DFT results

According to r2SCAN0, orthorhombic barium dibromide (geometry: r2SCAN-rVV10) has a theoretical least direct gap of 6.35 eV.

When BaSO4 (Pnma) is measured, a = 8.88 Å (oP24, on the paper's own axes). According to AM05, baryte (barium sulphate) has a lattice constant a of 8.906 Å, a lattice constant b of 5.476 Å and a lattice constant c of 7.188 Å.

In the lab, RuSe2 (Pa-3) shows a = 5.93 Å (C2 (pyrite type), diffraction). At the RPBE level, RuSe2 in Pa-3 shows a lattice constant a of 6.037 Å.

According to vdW-DF-cx, half-Heusler zirconium nickel stannide has a formation energy of -0.73 eV per atom.

Experimentally, Mo3Sb7 (Im-3m) has a Debye temperature of 283 K (polycrystal, calorimetric, relaxation calorimetry). At the rVV10 level, Mo3Sb7 in Im-3m shows a longitudinal speed of sound of 4.50 km/s, a transverse speed of sound of 2.44 km/s and a Debye temperature of 283 K.

When BaSe (Fm-3m) is measured, the highest zone-centre phonon is 100 cm⁻¹ (infrared reflection TO mode). At the DFT-PBEsol level, rock-salt BaSe in Fm-3m (remark: without LO-TO splitting) shows a highest zone-center phonon frequency of 107 cm⁻¹.

Measurements on Ni2HfSn (Fm-3m) find a = 6.24 Å (diffraction). At the optB86b-vdW level, full-Heusler Ni2HfSn in Fm-3m shows a lattice constant a of 6.233 Å.

At the revTPSS level, trigonal platinum(IV) selenide in P$\bar{3}$m1 (remark: the same as without the splitting, since it is a metal in revTPSS) shows a highest phonon at Γ with LO-TO splitting of 223 cm⁻¹.

When CuGaS2 (I-42d) is measured, the band gap is 2.4 eV. According to r2SCANh, chalcopyrite copper thiogallate in I$\bar{4}$2d has a theoretical band gap of 2.03 eV.

Measurements on ZrFe2 (Fd-3m) find a saturation moment per atom of 1.07 μB (C15, 4.2 K). At the r2SCAN+D3 level, C15 ZrFe$_2$ shows a net magnetic moment of 1.17 μB per atom.

At the PBE+U level, rhombohedral trinickel disulphide in R32 shows a net magnetic moment of 0.22 μB per atom.

Measurements on LaSe (Fm-3m) find a volume of 27.60 Å³/atom (diffraction). According to DFT-r2SCAN, rock-salt LaSe in Fm-3m has a volume of 28.4 Å³ per atom.

At the optB88-vdW level, tetragonal Sr$_2$CdGe$_2$OS$_6$ in P$\bar{4}$2$_1$m shows a formation energy of -1.34 eV per atom.

In experiments on PrPt (Cmcm), the formation enthalpy is -206.9 kJ/mol (298 K, high temperature calorimetry). At the vdW-DF-cx level, orthorhombic intermetallic PrPt in Pnma shows a formation energy of -1.09 eV per atom.

When Ni (Fm-3m) is measured, the saturation moment per atom is 0.6 μB (fcc). According to BEEF-vdW, cubic nickel in Fm$\bar{3}$m has a net magnetic moment of 0.67 μB per atom.

Measurements on TlSe (I4/mcm) find a band gap of 0.73 eV (tetragonal, single crystal, indirect, optical absorption). According to LAK, tetragonal TlSe in I4/mcm (on the r2SCAN+rVV10 structure) has a theoretical band gap of 0.41 eV.